r²SCAN gives Ni23B6 in Fm-3m an enthalpy of formation of -0.17 eV/atom.

HSE gives hexagonal KZnP in P6_3/mmc, No. 194 a calculated band gap of 1.76 eV.

HSE gives rhombohedral ordered BSe0.5S0.5 in R-3m, No. 166 a calculated band gap of 2.65 eV.

r²SCAN predicts that GaN: GaN with 1 O added, and 1 Ga and 1 N removed, in charge state −1, structure 6738b8 has an energy relative to the starting structure of -1.18 eV.

r2SCAN gives SiGe:Ga (25% Ge, N_Ga = 10^20.02 cm⁻³, T_growth = 900 °C) (remark: in holes, at the solubility limit) a base-10 logarithm of the doping limit per cm³ of 20.44.

PET-MAD gives the (100) surface of Ba4Zn2SiSb3 in Cm a transition-state energy for NH3 dissociation (MLIP energies and geometries) of 0.45 eV, a ΔE_ads of undissociated NH3 (relaxed and computed with an ML potential) of -0.55 eV and a co-adsorption energy of neighbouring NH3 fragments from a machine-learning interatomic potential at its own optimised geometries of -0.81 eV.

r2SCAN+rVV10 gives the (11-20) face of trigonal lead metaantimonate in P-31m, No. 162 a semilocal IP of 6.89 eV and an electron affinity (semilocal DFT) of 4.24 eV.

r²SCAN predicts that orthorhombic BaPoO3 in Pnma, No. 62 has a density of 6.62 g cm⁻³, an E_compound − E_competing phases of 50 meV atom⁻¹ and a cohesive energy of 4.45 eV/atom.

r2SCAN+rVV10 predicts that orthorhombic GdSeCl in Pmmn, No. 59 has a maximum magnetic moment on an individual atom of 6.96 μ_B, a magnetic polarization J of 0.00 T and a ferromagnetic stabilization energy relative to the lowest competing magnetic order of -4 meV per magnetic atom.

RPBE predicts that the (20-1) surface of RhIr2Te4Se2 in C2/m has an oxygen adsorption energy calculated with the RPBE functional of 1.49 eV, an adsorption energy of OH calculated with the RPBE functional of 0.67 eV and a DFT-RPBE adsorption energy of atomic oxygen minus that of OH of 0.82 eV.

r²SCAN predicts that the (100) surface of Ba2AuAl in P21/m has a WF of 1.83 eV.

PET-MAD gives the (100) face of rock salt thorium monophosphide a transition-state energy for H2 dissociation (MLIP energies and geometries) of 1.01 eV and a co-adsorption energy of neighbouring H2 fragments from a machine-learning interatomic potential at its own optimised geometries of 0.71 eV.

r2SCAN+rVV10 predicts that trigonal Hf4Hg2CN2 in P-3m1, No. 164 has a density of 14.30 g cm⁻³, a cohesive energy of 6.25 eV/atom and a DOS at E_F of 0.25 per eV per atom.

GGA-PBEsol gives Ir7Al in Fm-3m a total magnetic moment per atom of 0.00 Bohr magnetons per atom.

r²SCAN predicts that orthorhombic NaSi(CN2)N in Pbca, No. 61 has a mean atomic volume of 12.7 Å³/atom.

HSE predicts that monoclinic PbThF6 in P2_1/m, No. 11 has a calculated E_g (direct) of 6.86 eV.

HSE gives orthorhombic TlCuHfS3 in Cmcm, No. 63 a calculated band gap of 1.74 eV.

r²SCAN gives monoclinic CsScO2 in P2_1/c, No. 14 a total magnetic moment per atom of 0.00 Bohr magnetons per atom.

HSE (32% exact exchange) with Kumagai-Oba charge correction gives Sn in strained Al22Ga26N48 (ε = −2%) a depth of the (+/−) charge transition level of 0.358 eV, a U value of the defect of -0.119 eV and an energy for optical ionization of 1.95 eV.

GGA-PBE predicts that the (110) surface of ScAg2Al in Fm-3m has an E_surf of 1.16 J m-2.

r²SCAN gives orthorhombic La3Rh2Cu2Zn4 in Immm, No. 71 a total magnetic moment per atom of 0.00 Bohr magnetons per atom.

HSE gives GeS in P1 a calculated E_g (direct) of 1.59 eV. When GeS (Pnma) is measured, the smallest direct gap is 1.6 eV (single crystal, room-temperature absorption).

r²SCAN predicts that Nd3CuAl5 in P-62m (no spin) has an enthalpy of formation of -0.47 eV/atom.

r²SCAN gives rhombohedral Ni4As3Te2 in R3m, No. 160 a smallest unscreened plasma frequency for any polarisation direction of 1.49 eV, a largest principal value of the plasma frequency tensor of 5.17 eV, an rms group velocity of electrons at the Fermi energy of 5.10 10⁵ m/s, a ρλ figure of merit of 14.3 10⁻¹⁶ Ω m², a ρ × λ (best axis) of 10.2 10⁻¹⁶ Ω m² and a ρ × λ (worst-case axis) of 80.9 10⁻¹⁶ Ω m².